DFT results

C34H22S4 in C2/m (at 1 GPa) was studied in r2SCAN+D3(BJ), where its volume equals 10.0 Å³/atom. When C34H22S4 (C2/m) at ambient pressure is measured, the volume is 11.16 Å³/atom (150 K, diffraction).
Ni2FeB in Pnma ((001) biaxial strain, ε = +1%) was studied in r²SCAN, where its computed band gap equals 0.00 eV.
Sn2PdAg5 in R3m was studied in HSE06, where its volume equals 18.5 Å³/atom.
Within HSE12s, CuPt4NiCo4 in Cm (external pressure of 3 GPa) is found to have a density of states within about 0.2 eV of the Fermi level of 0.320 states/eV per atom, a spin polarisation near the Fermi level of -21.13 % and a largest spin moment on one atom of 2.499 μB.
Within r2SCAN+rVV10, SnTi2Ba2O8 in C2/m (remark: doubtful) is found to have a hole mass (harmonic mean over directions) of 1.433 m_e.
Within GGA-PBEsol, α-LiIO3 (uniaxial strain ∥ [0001]: +1%) is found to have a static permittivity of 8.8. In experiments on unstrained LiIO3 (P63), the static permittivity is 6.6 (for longitudinal-wave transducer element).
Within revPBE0, HgAg2SiSeTe3 in Cm is found to have a computed smallest direct gap of 1.461 eV.
Within GGA-PBEsol, CdAg2SiTe4 in I-4 is found to have a volume of 30.6 Å³/atom.
Hg4ZnSe2Te3 in R3m was studied in SevenNet-0 (machine-learned potential), where its volume equals 32.8 Å³/atom.
BiNa2LaS4 in P-1 (ε = -3% along [001], all other strain components zero) was studied in GGA-PBEsol, where its hole mass (harmonic mean over directions) equals 1.002 m_e, its energy relative to the unstrained cell equals 6.082 meV/atom and its uniaxial stress, positive in tension equals -2.708 GPa.
Al2PtPdLa2N2 in P2_1/m was studied in GGA-PBEsol, where its energy of formation equals -1.20 eV/atom.
Within rev-vdW-DF2, SnSSe in P6_3mc ((0001) biaxial strain, ε = +2%) (remark: without LO-TO splitting) is found to have a top optical phonon of 296 cm-1.
Si2H2Cl4 in P2_1/c (uniaxial strain ∥ [001]: +1.5%) was studied in RS-DDH, where its computed smallest direct gap equals 7.480 eV.
Within rev-vdW-DF2, LuClAt2 in R3m is found to have a hole mass (harmonic mean over directions) of 0.415 m_e.
Within HSE06, Hg6TeS5 in P31m is found to have a computed band gap of 0.31 eV.
YCaSe2 in P4/mmm was studied in PET-OMat-S (machine-learned potential), where its volume equals 24.9 Å³/atom.
Within r²SCAN, Mn3Nb2Zr in I4/mmm is found to have an energy of formation of 0.05 eV/atom.
Ag2MgGeSe4 in I-42m was studied in TASK, where its computed smallest direct gap equals 1.301 eV.
In5Ga2SbN8 in P3m1 was studied in MACE-MPA-0 (machine-learned potential), where its bulk modulus equals 115 GPa.
Within r²SCAN, Ni3PtFe2 in P4/mmm (remark: doubtful: it includes the strain energy of another functional's geometry) is found to have an energy of formation of -0.07 eV/atom.
Within HISS, PdV4 in Fmmm (external pressure of 12 GPa) is found to have a density of states within about 0.2 eV of the Fermi level of 0.620 states/eV per atom.
AlCo3Mo2 in Cmmm (external pressure of 4 GPa) was studied in EAM (force field) (remark: doubtful: it relaxed to a cell whose proportions differ from the given one's by over 8%), where its volume equals 13.2 Å³/atom.
Within HSE06+D3, InAlSe3 in Cmc21 (+3% biaxial strain in the (010) plane) is found to have a longest distance from Al to its first shell of neighbours of 2.451 Å and a strain normal to the (010) plane of -2.153 %.
Ba3GeO in Pnma (+3.6% shear strain between [001] and [100]) was studied in M06, where its computed band gap equals 1.10 eV. When unstrained Ba3GeO (orthorhombic inverse perovskite, Pnma) is measured, the band gap is 0.58 eV (ceramic, 300 K, diffuse reflectance).